{"compound": "orthorhombic MoCoTeO6", "space_group": "P21212", "method": "GW (G₀W₀@r2SCAN)", "theoretical energy band gap [eV]": 3.09}
{"compound": "HgC4N2H4Br2", "space_group": "C2/m", "method": "DFT-HSE06", "theoretical energy band gap [eV]": 3.07}
{"compound": "tetragonal BiPtBa2N", "space_group": "P4/mmm", "method": "DFT-HSE06", "theoretical energy band gap [eV]": 0.00}
{"compound": "VS", "space_group": "Cmcm", "method": "DFT-HSE06", "theoretical energy band gap [eV]": 2.67}
{"compound": "monoclinic Ta2CrSe4", "space_group": "C2/m", "method": "DFT-HSE06", "theoretical energy band gap [eV]": 0.00}
{"compound": "monoclinic Mn2Sr2P2N", "space_group": "C2/m", "method": "DFT-HSE06", "theoretical energy band gap [eV]": 0.00}
{"compound": "beta-ZrNCl", "experiment": "band gap = 2.5 eV", "method": "DFT-HSE06", "theoretical energy band gap [eV]": 2.73}
{"compound": "monoclinic In2TlNaI4", "space_group": "P2/m", "method": "r2SCAN+rVV10", "theoretical energy band gap [eV]": 1.59}
{"compound": "orthorhombic ordered LaSb0.25As0.75", "space_group": "Pmmm", "method": "DFT-HSE06", "theoretical energy band gap [eV]": 0.00}
{"compound": "monoclinic PuAg2Cl6", "space_group": "P21/c", "method": "DFT-HSE06", "theoretical energy band gap [eV]": 1.41}
{"compound": "hexagonal ErK3Si2O7", "space_group": "P63/mcm", "method": "DFT-HSE06", "remark": "4f levels left out", "theoretical energy band gap [eV]": 5.37}
{"compound": "hexagonal TcBaH9", "space_group": "P63/mmc", "method": "DFT-HSE06", "theoretical energy band gap [eV]": 4.50}
{"compound": "trigonal NpInCsCl6", "space_group": "P312", "method": "DFT-HSE06", "theoretical energy band gap [eV]": 2.36}
{"compound": "orthorhombic Ni5Si3", "space_group": "Cmmm", "method": "DFT-r2SCAN", "theoretical energy band gap [eV]": 0.00}
{"compound": "Ni3Cu2Ge2", "space_group": "R-3m", "method": "DFT-HSE06", "theoretical energy band gap [eV]": 0.00}
{"compound": "tetragonal InZn2La2", "space_group": "P4/mbm", "method": "DFT-r2SCAN", "theoretical energy band gap [eV]": 0.00}